crystal	symmetry	method	remark	result	expt.
Ba(O$_2$)$_3$	C2/c	DFT-HSE06	-	electronic dielectric constant 4.59; refractive index 2.14; optical birefringence 1.009; sub-gap reflectivity R 0.132; optical polarizability 16.3 Å³ per formula unit	-
Ba$_2$Gd(BO$_3$)$_2$Cl	P2$_1$/m	DFT-HSE06	-	electronic dielectric constant 3.03; refractive index 1.74; optical birefringence 0.087; sub-gap reflectivity R 0.073; optical polarizability 18.9 Å³ per formula unit	-
SrZnHf2N4	Cmcm	DFT-HSE06	-	electronic dielectric constant 7.11; refractive index 2.67; optical birefringence 0.159; sub-gap reflectivity R 0.207; optical polarizability 16.6 Å³ per formula unit	-
Ba$_2$Ca$_2$BiSbS	I4mm	DFT-HSE06	-	electronic dielectric constant 8.58; refractive index 2.93; optical birefringence 0.183; sub-gap reflectivity R 0.241; optical polarizability 42.4 Å³ per formula unit	-
SnNb3(PO4)6	R3	PBEsol+U	has imaginary modes	electronic dielectric constant 3.41; refractive index 1.85; optical birefringence 0.020; sub-gap reflectivity R 0.088; optical polarizability 52.0 Å³ per formula unit; highest polar longitudinal optical phonon frequency 1224 cm-1	-
lithium oxide (Li$_2$O)	Pnma	DFT-r2SCAN	-	electronic dielectric constant 2.87; ionic dielectric constant ε$_{ion}$ 10.2; refractive index 1.69; optical birefringence 0.012; sub-gap reflectivity R 0.066; optical polarizability 2.08 Å³ per formula unit	Li2O (Fm-3m): electronic permittivity 2.68 (infrared reflectivity), refractive index 1.644 (at 589 nm, handbook value)
BaCaSiS$_4$	P2$_1$/m	r2SCAN and r2SCAN+rVV10	has imaginary modes	electronic dielectric constant 4.57; refractive index 2.14; optical birefringence 0.024; sub-gap reflectivity R 0.131; optical polarizability 22.2 Å³ per formula unit; highest polar longitudinal optical phonon frequency 597 cm-1	-
InGaTe3	Cc	DFT-HSE06	-	electronic dielectric constant 8.96; refractive index 2.99; optical birefringence 0.145; sub-gap reflectivity R 0.249; optical polarizability 29.1 Å³ per formula unit	-